Crystal; Symmetry; Case; Functional; Remark; Result; experimental value
Mg2Cd2ZnS5; P1; ordering with P1 symmetry, 60% of pairs unlike; r²SCAN; -; formation energy -1.17 eV/atom; -
Rh5TlAl4; P4/mmm; +1.2% shear, axes [100] and [001]; HSE06; -; "density of states within about 0.2 eV of the Fermi level 0.210 states/eV per atom; energy relative to the unstrained cell 0.326 meV/atom; shear stress 0.639 GPa"; -
Al2SSeTe; Cm; -; HSE06; -; "calculated smallest direct gap 2.221 eV; shear modulus (Hill average) 18.91 GPa; Young's modulus (Hill average) 46.41 GPa; Poisson's ratio (Hill average) 0.227; longitudinal speed of sound in a polycrystal 3.844 km/s; transverse speed of sound in a polycrystal 2.284 km/s"; -
TaPd12; Im-3; -; EAM (force field); -; lowest optical phonon at the zone centre (negative if imaginary) 63.55 cm⁻¹; -
PbMg4S3Se2; Imm2; -; PBEsol; doubtful; hole mass (harmonic mean over directions) 2.109 m_e; -
Cu2ZrSe2Te; Imm2; -; HSEsol; -; calculated smallest direct gap 1.167 eV; -
Ru5Co3; Im-3m; -; AM05; -; volume 12.3 Å³/atom; -
BiPOS2; P4/nmm; -; BEEF-vdW; doubtful: the gap is so narrow that the bands may be inverted; hole mass (harmonic mean over directions) 0.071 m_e; -
Y2CS; R-3m; -; HSE06; -; calculated band gap 0.46 eV; -
HfTiVTa2C5; Pm; (001) in-plane biaxial strain of +2.4%; HSE06; -; calculated band gap 0.00 eV; -
Fe3Co3Pt2Ni2; P4mm; -; PBEsol; -; "density of states within about 0.2 eV of the Fermi level 0.944 states/eV per atom; spin polarisation near the Fermi level -54.12 %; largest spin moment on one atom 2.747 μB"; -
HfTiSi; P4/nmm; -; HISS; -; volume 17.6 Å³/atom; -
Pb4CdSeTe4; I4/mmm; -; PBEsol; -; bulk modulus 44 GPa; -
Cs3AlF6; I4/mmm; -; PBEsol; -; volume 19.9 Å³/atom; Cs3AlF6 (Fm-3m): volume = 20.26 Å³/atom (diffraction)
YbMn2Pb2; I4/mmm; -; HSE06; "not the ground state; 4f moments left out"; magnetic moment 1.59 μB/atom; -
Pd5Cu3; P4/mmm; +0.75% shear, axes [100] and [001]; BLYP; -; density of states within about 0.2 eV of the Fermi level 0.975 states/eV per atom; -
Co5Ni7; C2/m; -; r²SCAN; -; "density of states within about 0.4 eV of the Fermi level 0.945 states/eV per atom; spin polarisation near the Fermi level -71.31 %; largest spin moment on one atom 1.941 μB"; -
Hf4FeCuP2; Pm; uniaxially strained by +3% along [001], zero transverse strain; BEEF-vdW; -; density of states within about 0.2 eV of the Fermi level 0.631 states/eV per atom; -
Cd3Zn3Se5Te; P3m1; -; PET-MAD-S 1.6 (machine-learned potential); without LO-TO splitting; highest zone-center phonon 235 cm-1; -
MnFe; R-3m; -; LDA; -; "density of states within about 0.2 eV of the Fermi level 1.660 states/eV per atom; mean Fermi velocity 3.125 10⁵ m/s; largest spin moment on one atom 0.000 μB"; -
SrNb2O6; P-31m; (0001) in-plane biaxial strain of -2.4%; r²SCAN; -; electron effective mass 1.45 m_e; -
FeIr4Zn2Sn; P4/mmm; -; HSE06; -; calculated band gap 0.00 eV; -
NaCaPbNbO6; F-43m; with the lattice vectors of NaSrPbNbO6; rev-vdW-DF2; -; electron effective mass 0.30 m_e; -
TiIn3C3; P63/mmc; with the lattice vectors of ScIn3C3; PBEsol; -; "mean distance to the nearest neighbour 2.267 Å; mean distance from the Ti site to its 6 nearest neighbours 2.420 Å"; -